First-principles data

Formula & Symmetry & Method & Shear elastic modulus [GPa] & Elastic modulus (E) [GPa] & measured \\
\hline
As3 Cs2 Li3 Se1 W1 & Pc, No. 7 & r2SCAN & 15 & 37 & - \\
H1 Se1 Th2 & P4/nmm, No. 129 & r2SCAN & 35 & 92 & - \\
Al1 Ga1 Ni3 Si4 & Imm2, No. 44 & r2SCAN & 75 & 193 & - \\
Cu2Ga4O7 & C2/m & r2SCAN+U+rVV10 & 64 & 173 & - \\
Bi6 In1 Mg8 & R-3, No. 148 & r2SCAN+rVV10 & 16 & 43 & - \\
Ba6Al2TeO12 & Fmmm & r2SCAN+rVV10 & 38 & 100 & - \\
Al2 Ba1 Be1 Mg1 N4 & I4/m, No. 87 & r2SCAN & 95 & 235 & - \\
Ag1 La2 O11 Sb3 & Pn-3, No. 201 & PBEsol & 47 & 124 & - \\
Pd1 Ta2 Te4 & P-3m1, No. 164 & r2SCAN+rVV10 & 26 & 66 & - \\
BaCuGe & P63/mmc & PBEsol & 21 & 56 & - \\
C1 Ca2 Hf1 N2 O2 Y2 & I4/mmm, No. 139 & r2SCAN & 115 & 277 & - \\
Fe7CrMo12O48 & P1 & r2SCAN+U & 28 & 57 & - \\
As2 Mg4 Te1 & Fd-3m, No. 227 & r2SCAN+rVV10 & 25 & 64 & - \\
Al7O9 & C2/m & r2SCAN & 75 & 189 & - \\
Li3 Rb1 Sb2 Sc2 Te2 & R3m, No. 160 & r2SCAN+rVV10 & 26 & 64 & - \\
Al5 N9 Sn7 Ti18 & Amm2, No. 38 & r2SCAN & 97 & 237 & - \\
Al1 Ir1 O12 W2 Y2 & P2$_{1}$, No. 4 & r2SCAN & 93 & 239 & - \\
As1 Co2 Gd1 N1 & Cmcm, No. 63 & r2SCAN & 81 & 206 & - \\
C1 Sc2 Se1 & P6$_{3}$/mmc, No. 194 & r2SCAN & 89 & 215 & - \\
Mg4 Pd5 Sb4 & P-4m2, No. 115 & r2SCAN+rVV10 & 37 & 98 & - \\
iron platinum & P4/nmm, No. 129 & r2SCAN & 63 & 171 & FePt (P4/mmm): shear modulus 90.5 GPa (293 K, electromagnetic acoustic resonance), Young's modulus 237.2 GPa (293 K, electromagnetic acoustic resonance) \\
Mo4Cr4Tc4Si23 & P1 & r2SCAN & 162 & 391 & - \\
Ac1 Br1 Te1 & Pnma, No. 62 & r2SCAN & 13 & 34 & - \\
Bi6 Hf9 Te16 & P-1, No. 2 & r2SCAN+rVV10 & 11 & 30 & - \\